Simulation summary

At the r2SCAN+U level, KFeAsO$_4$ (space group R$\bar{3}$, No. 148) shows a ΔH$_f$ of -1.76 eV/atom.
According to r²SCAN, Pb$_2$FeCl$_2$F$_4$ (space group I4/mmm, No. 139) has a ΔH$_f$ of -2.06 eV/atom.
At the r²SCAN level, intermetallic YNbCo$_4$Sn$_2$ (space group P4/mmm, No. 123) shows a ΔH$_f$ of -0.23 eV/atom.
According to r²SCAN, β-Ni$_2$P$_2$O$_7$ has a ΔH$_f$ of -1.98 eV/atom.
According to r2SCAN+rVV10, AlO(OH) (space group Cmc2$_1$, No. 36) has a ΔH$_f$ of -2.54 eV/atom. Experiment gives it a formation enthalpy of -995.3 kJ/mol (powder, high-temperature oxide-melt calorimetry).
According to r²SCAN, KLiSiF$_6$ (space group Cmc2$_1$, No. 36) has a ΔH$_f$ of -3.39 eV/atom.
At the r²SCAN level, the titanium zinc antimonide Ti$_5$ZnSb$_3$ (space group P6$_3$/mcm, No. 193) shows a ΔH$_f$ of -0.58 eV/atom.
At the r²SCAN level, the rhodium platinum boride Rh$_{11}$Pt$_7$B$_2$ (space group Pm, No. 6) shows a ΔH$_f$ of -0.09 eV/atom.
According to r²SCAN, intermetallic Ta$_2$Re (space group P$\bar{3}$m1, No. 164) has a ΔH$_f$ of -0.29 eV/atom.
According to r2SCAN+rVV10, Mn$_2$Sb$_2$Te$_5$ (space group P$\bar{3}$m1, No. 164) has a ΔH$_f$ of -0.31 eV/atom.
According to r²SCAN, Sr2SiO3(CO3) (space group P21) has a ΔH$_f$ of -2.80 eV/atom.
According to r2SCAN+rVV10, Mg(ClO4)2 (space group I-4m2) has a ΔH$_f$ of -0.51 eV/atom. In experiments on Mg(ClO4)2 (P21/c), the formation enthalpy is -590.5 kJ/mol, or -0.5564 eV/atom (298 K).
At the r2SCAN+rVV10 level, the sodium gold silicide NaAuSi (space group Imma, No. 74) shows a ΔH$_f$ of -0.14 eV/atom.
At the r²SCAN level, intermetallic Co$_2$Cu (space group R$\bar{3}$m, No. 166) shows a ΔH$_f$ of 0.06 eV/atom.
According to r²SCAN, intermetallic Li$_3$Mn$_4$Fe$_2$Al$_3$ (space group P$\bar{3}$m1, No. 164) has a ΔH$_f$ of -0.03 eV/atom.
According to GGA-PBE, the potassium gallium ruthenium oxide KGaRuO$_4$ (space group C2, No. 5) has a ΔH$_f$ of -1.20 eV/atom.
According to r²SCAN, the sodium magnesium iodide NaMgI$_3$ (space group C2/c, No. 15) has a ΔH$_f$ of -1.29 eV/atom.
At the r²SCAN level, dolomite-type SrSn(BO3)2 (space group R-3) shows a ΔH$_f$ of -2.62 eV/atom.
According to r2SCAN+rVV10, MgPt3O6 (space group Cmmm) has a ΔH$_f$ of -1.17 eV/atom.
According to r²SCAN, the palladium lead arsenide Pd$_3$Pb$_2$As (space group Cmc2$_1$, No. 36) has a ΔH$_f$ of -0.36 eV/atom.
According to r2SCAN+U+rVV10, the rubidium nickel chloride RbNiCl$_3$ (space group Pm$\bar{3}$m, No. 221) has a ΔH$_f$ of -1.52 eV/atom.
According to r²SCAN, KNb3Se6 (space group P6322) has a ΔH$_f$ of -1.16 eV/atom.
At the r²SCAN level, Rb4Cu2Mg5S8 (space group P-42m) shows a ΔH$_f$ of -1.36 eV/atom.
At the vdW-DF-cx level, Sm(OH)F$_2$·H$_2$O (space group Amm2, No. 38) shows a ΔH$_f$ of -2.29 eV/atom.